compound	symmetry	lab value	method	result
tetragonal K₂CuAlF₆	I4/mmm	-	DFT-r2SCAN	calculated least direct gap 2.17 eV
In3AsSe3	P3m1	-	HSE06+D3	calculated least direct gap 0.98 eV; density 5.91 g/cm³
arsenopyrite-type FeAsSe	-	band gap 0.6 eV (arsenopyrite type, ceramic, thermal gap, from data at 600-900 K, resistivity versus temperature)	DFT-HSE06	calculated least direct gap 1.78 eV
monoclinic NbSbO₄	Cc	NbSbO4 (Pna21): band gap 3.1 eV (powder, diffuse reflectance); NbSbO4 (Pna21): band gap 3.12 eV (powder)	DFT-HSE06	calculated least direct gap 3.62 eV; calculated band gap with spin-orbit coupling 3.55 eV
rhombohedral Li₂Sr₂As₂Te	R-3m	-	DFT-PBE	calculated least direct gap 0.22 eV
Sr2MgTeO6	I4/m	-	DFT-HSE06	calculated least direct gap 4.58 eV
trigonal LuCuSeS	P3m1	-	DFT-HSE06	calculated least direct gap 2.67 eV
monoclinic Cs₄Zr₃Se₁₄	C2/c	-	DFT-HSE06	calculated least direct gap 2.30 eV
CaNbO2F3	Cc	-	DFT-HSE06	calculated least direct gap 5.31 eV
orthorhombic Sr₂PdO₃	Immm	density 6.06 g/cm³ (X-ray density, X-ray powder diffraction)	DFT-HSE06	calculated least direct gap 2.36 eV; density 6.08 g/cm³; energy above competing phases -36 meV/atom
orthorhombic LiGaSi₂N₄	Pmn2₁	-	DFT-HSE06	calculated least direct gap 5.23 eV
Na3(SeO4)F	P-43m	-	DFT-HSE06	calculated least direct gap 6.44 eV
tetragonal CdZn(SeCN)₄	I-4	-	DFT-HSE06	calculated least direct gap 4.44 eV
CaYNiH5	Ama2	-	DFT-r2SCAN	calculated least direct gap 0.70 eV
LiInCl4	P2/c	-	DFT-HSE06	calculated least direct gap 4.43 eV
rhombohedral TlAsTe₂	R-3m	-	DFT-HSE06	calculated least direct gap 0.63 eV
Li2ZnSi	F-43m	-	DFT-r2SCAN	calculated least direct gap 1.46 eV
monoclinic ZnSe₉	C2	-	DFT-HSE06	calculated least direct gap 1.90 eV
tetragonal SrCaBi	I4/mmm	-	r2SCAN+rVV10	calculated least direct gap 0.44 eV
tetragonal rutile SnO₂	-	band gap 3.6 eV (tetragonal)	r2SCAN+rVV10	calculated least direct gap 1.81 eV
Rb2SrCd2O4	C2/m	-	DFT-HSE06	calculated least direct gap 2.67 eV
monoclinic BiZrSbS₅	Cm	-	DFT-HSE06	calculated least direct gap 1.13 eV
orthorhombic Ra₃SnSe₃S	Cmc2₁	-	DFT-HSE06	calculated least direct gap 2.65 eV
orthorhombic InSeI	Pnma	InSeI (tetragonal, I41/a): density 4.69 g/cm³ (experimental density, not X-ray)	HSE06+D3	calculated least direct gap 1.59 eV; density 5.41 g/cm³; energy above competing phases 18 meV/atom
monoclinic Tl₂I₃O₃	Cm	-	r2SCAN+rVV10	calculated least direct gap 1.96 eV
trigonal Na₃LiTi₂O₆	P3₁12	-	DFT-HSE06	calculated least direct gap 5.07 eV; density 3.58 g/cm³; energy above competing phases 11 meV/atom
orthorhombic PbLaTe₂I	Pmm2	-	HSE06+D3	calculated least direct gap 1.03 eV; density 6.79 g/cm³; energy above competing phases 89 meV/atom
orthorhombic TlAgSe	Pnma	-	DFT-HSE06	calculated least direct gap 1.23 eV
Cu2ZnSnS4	I-4	-	DFT-HSE06	calculated least direct gap 1.31 eV; calculated band gap with spin-orbit coupling 1.31 eV
cubic ThNiGe	F-43m	-	DFT-r2SCAN	calculated least direct gap 0.56 eV
cubic perovskite RbPbF3	Pm-3m	-	DFT-HSE06	calculated least direct gap 3.87 eV
monoclinic CsV₂SbO₈	P2₁/c	-	DFT-HSE06	calculated least direct gap 4.58 eV